Computed values

At the r2SCAN level, a (100)-oriented orthorhombic Pr5Ni6In11 surface (Cmmm, No. 65) (terminated by 3 In, with In beneath) shows a work function Φ of 4.1 eV.
At the r2SCAN level, the (101) surface of Zr8Pd3Zn (P4/mmm) (ending in half a plane of Zn over Zr) shows a work function Φ of 3.4 eV.
According to r2SCAN, a (101)-oriented tetragonal Y4TaN5 surface (I4, No. 79) (N-terminated, with Y beneath) has a work function Φ of 2.1 eV.
According to r2SCAN, a (10-11)-oriented hexagonal SnNbSe2 surface (P63/mmc, No. 194) (terminated by a half layer of Se, with Se and Nb beneath) has a work function Φ of 4.4 eV.
According to r2SCAN, a (001)-oriented orthorhombic PtSn4 surface (Ccce, No. 68) (terminated by 2 Sn, with Pt beneath) has a work function Φ of 4.4 eV. When PtSn4 (orthorhombic PtSn4, Ccce) is measured, the work function is 4.7 eV (film, (010) face, photoemission secondary electron cut-off).
According to r2SCAN, the (100) surface of CrRh2Te4 (C2/m) (ending in 2 Te over 2 Rh) has a work function Φ of 5.1 eV.
At the r2SCAN level, a (010)-oriented orthorhombic Nb5Ga surface (Cmmm, No. 65) (NbGa-terminated, with Nb beneath) shows a work function Φ of 4.3 eV.
At the r2SCAN level, a (10-10)-oriented hexagonal YRh5 surface (P6/mmm, No. 191) (Rh-terminated, with 2 Rh beneath) shows a work function Φ of 5.3 eV.
At the r2SCAN level, the (001) surface of Sr3CaCu4O8 (Pmmm) (ending in CuO over SrO, CuO, SrO, CuO and CaO) shows a work function Φ of 5.9 eV.
According to r2SCAN, a (112)-oriented tetragonal Ti2Pt2GaBi surface (I-42d, No. 122) (terminated by a half layer of Ti, with GaBi beneath) has a work function Φ of 3.9 eV.
According to r2SCAN, a (001)-oriented tetragonal La2IrIn8 surface (P4/mmm, No. 123) (terminated by 2 In, with LaIn beneath) has a work function Φ of 4.2 eV.
At the r2SCAN level, a (110)-oriented orthorhombic Bi3RhO7 surface (C2221, No. 20) (terminated by a half layer of O, with 2 O and 2 Bi beneath) shows a work function Φ of 5.4 eV.
At the r2SCAN+rVV10 level, a (10-11)-oriented 1T-SiTe2 surface (P-3m1, No. 164) (Te-terminated, with Si beneath) shows a work function Φ of 5.3 eV.
According to r2SCAN, a (111)-oriented cubic YNi4In surface (F-43m, No. 216) (terminated by a half layer of In, with 3 Ni beneath) has a work function Φ of 4.3 eV.
According to r2SCAN, a (201)-oriented tetragonal Mo2MnB2 surface (P4/mbm, No. 127) (B-terminated, with Mo beneath) has a work function Φ of 4.6 eV.
According to r2SCAN+rVV10, a (100)-oriented monoclinic ZnInGeAs3 surface (Cm, No. 8) (InAs-terminated, with Ge beneath) has a work function Φ of 3.9 eV.